rutile GeO2, F–Si defect pair (F_O–Si_Ge) by PBE0 -> binding energy (isolated defects minus complex) for F_O^• + Si_Ge^× ⇌ (F_O–Si_Ge)^• 0.12 eV
Fe2YbGe2(101) slab (space group I4/mmm), top layer half a layer of Yb, then Fe by r2SCAN -> surface formation energy 1.5 J/m2
ZnMg2SeS2 (space group Cmc21), N on the Se site (N_Se) by r2SCAN with HSE06 band edges (remark: further charges may be stable) -> E_ZPL (electron capture, initial charge 0) 2.89 eV, reorganization energy for electron capture by the q = 0 defect 2.16 eV, average phonon energy ⟨ħω⟩ for electron trapping at a defect of charge 0 18 meV, lower limit of the Huang-Rhys parameter for electron capture at q = 0 122.7, classical barrier for electron capture by multiphonon emission at a center of charge 0 0.06 eV
In3AlN4 (space group Cm) by r2SCAN with HSE06 band edges -> p-type pinning level above the valence band edge 0.73 eV, n-type doping limit below the CBM -1.91 eV
AlAgTeS(110) slab (space group Cc), top layer Ag, then Te, from the bulk band edges by HSE06 -> ionization potential 5.9 eV
AlInZnO4(001) slab (space group Cmcm), top layer half a layer of In, then O by r2SCAN -> Δz of surface In (positive away from the slab center) -0.27 Å
Mo2N (space group Pbcn) by r2SCAN -> volume 12 Å³/atom [measured: Mo2N (I41/amd): volume 11.76 Å³/atom (diffraction)]
BeS (space group P42/mnm), (110) surface, ending in half a plane of Be2S2 over Be, from the bulk band edges by r2SCAN -> ionization potential 6.7 eV